Calculations on Zr2Co3Si (P63/mmc) with DFT (r2SCAN) yield a K0 of 195 GPa.
With DFT (r2SCAN), we obtain for hexagonal NaPdPtZn₃ (P6̄m2) a K0 of 91 GPa.
With DFT (r2SCAN), we obtain for rhombohedral ScZrN₂ (R3̄m) a K0 of 237 GPa.
With DFT (r2SCAN), we obtain for hexagonal YAuSn (P6₃mc) a K0 of 86 GPa.
Calculations on hexagonal ScPtIn (P6̄2m) with DFT (PBE) yield a K0 of 109 GPa.
With r2SCAN+rVV10, we obtain for monoclinic Rb₂Tl₂Al₃F₁₃ (P2/m) a K0 of 32 GPa.
Measurements on TaC (rock salt, Fm-3m) find a bulk modulus of 283 GPa (single crystal, from measured single-crystal elastic constants). Calculations on hexagonal TaC (tantalum carbide) (P6₃/mmc) with DFT (r2SCAN) yield a K0 of 333 GPa.
With DFT (PBE), we obtain for orthorhombic Ni₂B₇P₁₁ (Imm2) a K0 of 154 GPa.
Calculations on trigonal EuYbAg₂Sb₂ (P3m1) with DFT (r2SCAN) yield a K0 of 52 GPa.
Calculations on cubic Ta₃Ru (Pm3̄n) with DFT (r2SCAN) yield a K0 of 244 GPa.
Calculations on tetragonal Pd₄CuZn₃ (P4/mmm) (treated as non-magnetic) with DFT (r2SCAN) yield a K0 of 164 GPa.
With DFT (PBE), we obtain for L12 HfPt3 (Pm-3m) a K0 of 230 GPa.
With DFT (PBE), we obtain for tetragonal IrO₂ (iridium oxide) (P4₂/mnm) a K0 of 269 GPa.
Experimentally, MgAl2O4 (cubic spinel, Fd-3m) has a bulk modulus of 190.8 GPa (300 K, high-pressure synchrotron powder XRD). Calculations on orthorhombic MgAl₂O₄ (magnesium aluminate) (Pmma) with DFT (r2SCAN) yield a K0 of 189 GPa.
With DFT (r2SCAN), we obtain for Ar2NaIF6 (Fm-3m) a K0 of 19 GPa.
With r2SCAN+rVV10, we obtain for tetragonal LaBi₂O₄I (P4/mmm) a K0 of 71 GPa.
With DFT (r2SCAN), we obtain for tetragonal KNaRu₄As₄ (P4/mmm) a K0 of 63 GPa.
As measured, BaB2O4 (phase not stated) has a bulk modulus of 60.6 GPa. Calculations on monoclinic BaB₂O₄ (BBO) (C2/c) with DFT (r2SCAN) yield a K0 of 65 GPa.
With DFT (r2SCAN), we obtain for hexagonal ThCuAl (P6₃mc) a K0 of 89 GPa.
With DFT (PBE), we obtain for TiRh3 (P63/mmc) a K0 of 229 GPa.
Calculations on orthorhombic TiVN (Pnma) with DFT (r2SCAN) yield a K0 of 235 GPa.
Calculations on monoclinic NaMgAlO₃ (C2/m) with DFT (r2SCAN) yield a K0 of 157 GPa.
With DFT (r2SCAN), we obtain for cubic LiTiCo₂H₆ (Fm3̄m) a K0 of 148 GPa.
With DFT (PBE), we obtain for hexagonal Sc₃SnB₅ (P6̄m2) a K0 of 138 GPa.